Calculated properties

When KSrCO3F [P-6m2, hexagonal] is calculated with DFT (PBEsol), the theoretical band gap E_g is 4.3 eV. Experiment gives KSrCO3F (P-6m2) an optical gap of 6.36 eV (single crystal, UV transmission cut-off wavelength). When Sr2Pb2ZrSnTi2O12 [I4mm, tetragonal] (-2% equibiaxial strain in (110)) is calculated with DFT (PBEsol), the out-of-plane strain ε_⊥ for the (110) orientation is 1.427 %.